Q: What does r2SCAN+rVV10 give for Bi5Se8 (space group F-43m) (remark: the magnetic order is undecided)?
A: The maximum atomic magnetic moment μ_max is 0.08 Bohr magnetons, the μ_0M is 0.02 T and the spin polarization ratio at the Fermi energy (absolute value) is 24 %.

Task: estimate the DFT (r2SCAN) result for Ti2AlC (space group R-3m).
Answer: maximum atomic magnetic moment μ_max 0.38 Bohr magnetons, μ_0M 0.00 T, spin polarization ratio at the Fermi energy (absolute value) 0.00 % and energy gain of the FM state over the most stable alternative spin configuration -6 meV per magnetic atom

Q: What does DFT (r2SCAN) give for GdFe3O6 (space group P21/c)?
A: The maximum atomic magnetic moment μ_max is 6.85 Bohr magnetons, the μ_0M is 0.00 T and the energy gain of the FM state over the most stable alternative spin configuration is -127 meV per magnetic atom.

Q: What does DFT (r2SCAN) give for La2AcRhO7 (space group Cmcm) (remark: the magnetic order is undecided)?
A: The maximum atomic magnetic moment μ_max is 0.90 Bohr magnetons, the μ_0M is 0.14 T and the energy gain of the FM state over the most stable alternative spin configuration is 0.0 meV per magnetic atom.

Q: What does DFT (r2SCAN) give for ordered MnGe0.25Si0.75 (space group Pm)?
A: The maximum atomic magnetic moment μ_max is 2.93 Bohr magnetons, the μ_0M is 0.00 T, the spin polarization ratio at the Fermi energy (absolute value) is 0.00 % and the energy gain of the FM state over the most stable alternative spin configuration is -43 meV per magnetic atom.

Task: estimate the DFT (r2SCAN) result for SrFe2S3 (space group Pmc21).
Answer: maximum atomic magnetic moment μ_max 3.08 Bohr magnetons, μ_0M 0.00 T and energy gain of the FM state over the most stable alternative spin configuration -214 meV per magnetic atom

Q: What does DFT (r2SCAN) give for V2Be3Zn (space group P63/mmc)?
A: The maximum atomic magnetic moment μ_max is 0.65 Bohr magnetons, the μ_0M is 0.00 T, the spin polarization ratio at the Fermi energy (absolute value) is 0.00 % and the energy gain of the FM state over the most stable alternative spin configuration is -8 meV per magnetic atom.

Q: What does DFT (r2SCAN) give for Sc6Co5Cu3Sn6 (space group P3m1)?
A: The maximum atomic magnetic moment μ_max is 1.36 Bohr magnetons, the μ_0M is 0.00 T and the spin polarization ratio at the Fermi energy (absolute value) is 0.00 %.

Task: estimate the r2SCAN+U result for SrCu3Ge4O12 (space group Im-3).
Answer: maximum atomic magnetic moment μ_max 0.71 Bohr magnetons, μ_0M 0.18 T and energy gain of the FM state over the most stable alternative spin configuration 1 meV per magnetic atom

Task: estimate the DFT (r2SCAN) result for Ce2Ta3Nb3Se6S6 (space group P-62m) (remark: the magnetic order is undecided).
Answer: maximum atomic magnetic moment μ_max 1.03 Bohr magnetons and μ_0M 0.05 T

Q: What does r2SCAN+U give for YWO4 (space group Cmmm)?
A: The maximum atomic magnetic moment μ_max is 0.44 Bohr magnetons, the μ_0M is 0.00 T and the energy gain of the FM state over the most stable alternative spin configuration is -1 meV per magnetic atom.

Q: What does r2SCAN+U give for AgCuVO4 (space group Pnma)?
A: The maximum atomic magnetic moment μ_max is 0.70 Bohr magnetons, the μ_0M is 0.00 T and the energy gain of the FM state over the most stable alternative spin configuration is -16 meV per magnetic atom.
In experiments on it, the ordered moment is 0.13 μB (for Cu, 0.13 K, neutron powder diffraction).

Task: estimate the SCAN result for Ba4ScCrW2O12 (space group R-3m).
Answer: maximum atomic magnetic moment μ_max 2.17 Bohr magnetons, μ_0M 0.04 T, spin polarization ratio at the Fermi energy (absolute value) 100 % and energy gain of the FM state over the most stable alternative spin configuration 23 meV per magnetic atom

Q: What does DFT (r2SCAN) give for TaCo4Ga3 (space group P4/mmm)?
A: The maximum atomic magnetic moment μ_max is 1.08 Bohr magnetons, the μ_0M is 0.00 T, the spin polarization ratio at the Fermi energy (absolute value) is 0.00 % and the energy gain of the FM state over the most stable alternative spin configuration is -11 meV per magnetic atom.

Task: estimate the r2SCAN+U result for Cs5NiO2(O2)2 (space group P-1) (remark: the magnetic order is undecided).
Answer: maximum atomic magnetic moment μ_max 0.84 Bohr magnetons

Q: What does DFT (r2SCAN) give for Sr2Ti2O5 (space group P42/mmc) (remark: the magnetic order is undecided)?
A: The maximum atomic magnetic moment μ_max is 0.22 Bohr magnetons, the μ_0M is 0.04 T, the spin polarization ratio at the Fermi energy (absolute value) is 51 % and the energy gain of the FM state over the most stable alternative spin configuration is 0.0 meV per magnetic atom.

Task: estimate the DFT (r2SCAN) result for Li18ZnNi3Mn4(CO3)8F18 (space group P3) (remark: the magnetic order is undecided).
Answer: maximum atomic magnetic moment μ_max 4.22 Bohr magnetons, μ_0M 0.03 T and energy gain of the FM state over the most stable alternative spin configuration -11 meV per magnetic atom

Q: What does DFT (r2SCAN) give for V13O16 (space group I-43m)?
A: The maximum atomic magnetic moment μ_max is 1.81 Bohr magnetons, the μ_0M is 0.00 T, the spin polarization ratio at the Fermi energy (absolute value) is 0.00 % and the energy gain of the FM state over the most stable alternative spin configuration is -222.2 meV per magnetic atom.

Q: What does DFT (r2SCAN) give for CuSF (space group P-1)?
A: The maximum atomic magnetic moment μ_max is 0.46 Bohr magnetons, the μ_0M is 0.00 T and the spin polarization ratio at the Fermi energy (absolute value) is 0.00 %.

Task: estimate the DFT (r2SCAN) result for CrO2 (space group I4/m).
Answer: maximum atomic magnetic moment μ_max 1.80 Bohr magnetons, μ_0M 0.67 T, spin polarization ratio at the Fermi energy (absolute value) 100 % and energy gain of the FM state over the most stable alternative spin configuration 53 meV per magnetic atom
Measurements on CrO2 (rutile, P42/mnm) find a saturation magnetisation of 0.647 T (293 K).

Task: estimate the DFT (r2SCAN) result for Mn2IrBe3 (space group P63/mmc).
Answer: maximum atomic magnetic moment μ_max 3.60 Bohr magnetons, μ_0M 0.00 T, spin polarization ratio at the Fermi energy (absolute value) 0.00 % and energy gain of the FM state over the most stable alternative spin configuration -253 meV per magnetic atom

Q: What does DFT (r2SCAN) give for Fe3Cu3Zn2 (space group P4/mmm)?
A: The maximum atomic magnetic moment μ_max is 3.01 Bohr magnetons, the μ_0M is 1.01 T, the spin polarization ratio at the Fermi energy (absolute value) is 38 % and the energy gain of the FM state over the most stable alternative spin configuration is 5 meV per magnetic atom.

Task: estimate the r2SCAN+U result for MnRhO4 (space group P-421m).
Answer: maximum atomic magnetic moment μ_max 2.54 Bohr magnetons, μ_0M 0.00 T, spin polarization ratio at the Fermi energy (absolute value) 0.00 % and energy gain of the FM state over the most stable alternative spin configuration -5.5 meV per magnetic atom

Q: What does r2SCAN+U give for V2O3 (space group C2/c)?
A: The maximum atomic magnetic moment μ_max is 1.46 Bohr magnetons, the μ_0M is 0.00 T and the energy gain of the FM state over the most stable alternative spin configuration is -28 meV per magnetic atom.
In the lab, it shows an ordered moment of 1.2 μB (monoclinic, for V, low-temperature insulating phase).